Computed values

When Ba3Sn2 (P43212) (-0.5% uniaxial strain along [001]) is calculated with mBJ, the calculated smallest direct gap is 0.812 eV.
When trigonal GaIn3Se3S (No. 156) (+1.6% strain applied along the [11-20] axis) is calculated with PBE+D3(BJ), the calculated smallest direct gap is 0.306 eV.
When cubic CsPbBr3 (Pm-3m) (+1.5% shear strain between [110] and [001]) is calculated with GLLB-SC, the calculated smallest direct gap is 2.725 eV.
When h-BN (P63/mmc) is calculated with rev-vdW-DF2, the calculated smallest direct gap is 3.533 eV. As measured, BN (hexagonal (layered), P63/mmc) has a smallest direct gap of 6.42 eV (film, 300 K, photocurrent excitation spectroscopy).
When trigonal ZnPbNCl (No. 156) (biaxial ε_∥ = +3%, (0001) plane) is calculated with LDA, the calculated smallest direct gap is 1.706 eV.
When trigonal RbCs2Ge3I9 (No. 164) (fixed Cs2RbSn3I9 cell) is calculated with PBEsol, the calculated smallest direct gap is 0.996 eV.
We ran HSE06 on PbSc2ZrO6 (P21/c) and found that its calculated smallest direct gap is 2.610 eV.
We ran PBEsol on Na2HPO4 (P21) (+0.5% uniaxial strain along [010]) and found that its calculated smallest direct gap is 4.965 eV.
When rhombohedral Cu3TeS3Cl (No. 160) ((10-10) plane strained biaxially by -2.4%, remaining dimensions unchanged) is calculated with r2SCAN0, the calculated smallest direct gap is 2.574 eV.
When trigonal NaK3Te2O8 (No. 164) is calculated with optB88-vdW, the calculated smallest direct gap is 2.365 eV.
When cubic PdRb2F6 (No. 225) ((001) plane strained biaxially by -3%, remaining dimensions unchanged) is calculated with HSE06@PBE, the calculated smallest direct gap is 4.426 eV.
We ran SCAN on a 2D slab of Bi2Te3 and found that its calculated smallest direct gap is 1.198 eV.
We ran GW (G₀W₀@PBE) on zinc-blende BeO (biaxial ε_∥ = -0.8%, (111) plane) and found that its calculated smallest direct gap is 10.23 eV. As measured, unstrained BeO (wurtzite, P63mc) has a band gap of 10.6 eV.
When trigonal GaInN2 (No. 156) is calculated with B3PW91, the calculated smallest direct gap is 1.494 eV. Measurements on In0.5Ga0.5N (alloy, wurtzite, P63mc) find a band gap of 1.75 eV (film, 295 K, optical absorption).
We ran HSE06@PBE on Hf2Zr2S3Se5 (P3m1) (+2% biaxial strain in the (0001) plane) and found that its calculated smallest direct gap is 2.043 eV.
When hexagonal HfS2 (No. 186) is calculated with PBE+D3(BJ), the calculated smallest direct gap is 1.883 eV.
When Mn2HfTiO6 (R3) (-0.5% biaxial strain in the (0001) plane) is calculated with LDA, the calculated smallest direct gap is 0.713 eV.
We ran HSE06 on a sheet of Sn2SSe and found that its calculated smallest direct gap is 1.359 eV.
When tetragonal YOI (No. 129) (fixed LaOI cell) is calculated with vdW-DF2, the calculated smallest direct gap is 3.206 eV.
We ran PBE0@PBE on hexagonal ZnHgS2 (No. 186) (+2.25% strain applied along the [1-100] axis) and found that its calculated smallest direct gap is 2.012 eV.
We ran HSE06 on CaHf2O5 (Cmcm) and found that its calculated smallest direct gap is 6.461 eV.
We ran GFN1-xTB (tight binding) on monoclinic Ag5Cl4Br (No. 12) and found that its calculated smallest direct gap is 1.898 eV.
When HfPtS4 (P2/m) is calculated with GW (G₀W₀@PBE), the calculated smallest direct gap is 1.547 eV.
When orthorhombic LiC (No. 71) ((100) plane strained biaxially by -2.25%, remaining dimensions unchanged) is calculated with GW (G₀W₀@PBEsol), the calculated smallest direct gap is 5.526 eV.